According to DFT-r2SCAN, AsCr (space group P63/mmc) has a maximum local magnetic moment of 2.84 μ_B, a μ_0M_s of 0.00 T, a magnitude of the spin polarization at the Fermi level of 0.00 % and an energy by which FM order is favored over the best competing order of -26 meV per magnetic atom. In experiments on AsCr (orthorhombic MnP-type, Pnma), the ordered moment is 1.7 μB (powder, for Cr, neutron diffraction). In experiments on AsCr (zincblende, F-43m), the saturation magnetisation is 0.704 T.

At the r2SCAN+U level, Fe8O32P7Ta (space group P1) shows a maximum local magnetic moment of 3.86 μ_B, a μ_0M_s of 0.00 T and an energy by which FM order is favored over the best competing order of -16 meV per magnetic atom.

According to r2SCAN+rVV10, Dy2Mn12P7 (space group P-6) (remark: 4f moments left out) has a maximum local magnetic moment of 3.70 μ_B, a μ_0M_s of 0.00 T, a magnitude of the spin polarization at the Fermi level of 0.00 % and an energy by which FM order is favored over the best competing order of -71 meV per magnetic atom.

At the DFT-r2SCAN level, O40Sn3Ti16W (space group P1) (remark: the magnetic order is undecided) shows a maximum local magnetic moment of 0.43 μ_B, a μ_0M_s of 0.03 T and a magnitude of the spin polarization at the Fermi level of 55 %.

According to DFT-r2SCAN, CrSe4Ti (space group P2/m) has a maximum local magnetic moment of 2.65 μ_B, a μ_0M_s of 0.21 T, a magnitude of the spin polarization at the Fermi level of 51 % and an energy by which FM order is favored over the best competing order of 8 meV per magnetic atom.

At the r2SCAN+U level, Ni2FeO2(BO3) (space group Pbam) shows a maximum local magnetic moment of 3.96 μ_B, a μ_0M_s of 0.41 T and an energy by which FM order is favored over the best competing order of -46 meV per magnetic atom.

According to r2SCAN+U, Mg2O3V (space group P-3m1) has a maximum local magnetic moment of 2.18 μ_B, a μ_0M_s of 0.00 T and an energy by which FM order is favored over the best competing order of -272 meV per magnetic atom.

According to r2SCAN+rVV10, Co2Se3V (space group P21/m) has a maximum local magnetic moment of 2.09 μ_B, a μ_0M_s of 0.00 T and a magnitude of the spin polarization at the Fermi level of 0.00 %.

At the DFT-r2SCAN level, cubic perovskite KO3U (remark: the magnetic order is undecided) shows a maximum local magnetic moment of 0.92 μ_B, a μ_0M_s of 0.00 T and an energy by which FM order is favored over the best competing order of -15 meV per magnetic atom. Experiment gives KO3U (Pm-3m) an ordered moment of 0.2 μB (for U, low-temperature neutron powder diffraction).

At the r2SCAN+U level, BaCaF7Fe (space group P21/c) (remark: the magnetic order is undecided) shows a maximum local magnetic moment of 4.04 μ_B, a μ_0M_s of 0.00 T and an energy by which FM order is favored over the best competing order of -1 meV per magnetic atom.

At the HSEsol level, NiO56Si8V15 (space group R3) (remark: the magnetic order is undecided) shows a maximum local magnetic moment of 2.04 μ_B and a μ_0M_s of 0.05 T.

At the DFT-r2SCAN level, MoO4Sn (space group I41md) shows a maximum local magnetic moment of 1.13 μ_B, a μ_0M_s of 0.33 T, a magnitude of the spin polarization at the Fermi level of 100 % and an energy by which FM order is favored over the best competing order of 17 meV per magnetic atom.

According to DFT-r2SCAN, Ce3Si4 (space group Immm) has a maximum local magnetic moment of 1.04 μ_B, a μ_0M_s of 0.14 T and a magnitude of the spin polarization at the Fermi level of 0.00 %.

At the DFT-r2SCAN level, V6GaBi (space group Pm-3) shows a maximum local magnetic moment of 1.37 μ_B, a μ_0M_s of 0.00 T, a magnitude of the spin polarization at the Fermi level of 0.00 % and an energy by which FM order is favored over the best competing order of -29 meV per magnetic atom.

At the r2SCAN+rVV10 level, CrNi2Te3 (space group P63/mmc) shows a maximum local magnetic moment of 3.48 μ_B, a μ_0M_s of 0.00 T, a magnitude of the spin polarization at the Fermi level of 0.00 % and an energy by which FM order is favored over the best competing order of -34 meV per magnetic atom.

At the DFT-r2SCAN level, Mn10Sb3Si3 (space group P-62m) shows a maximum local magnetic moment of 3.55 μ_B, a μ_0M_s of 1.48 T, a magnitude of the spin polarization at the Fermi level of 24 % and an energy by which FM order is favored over the best competing order of 22 meV per magnetic atom.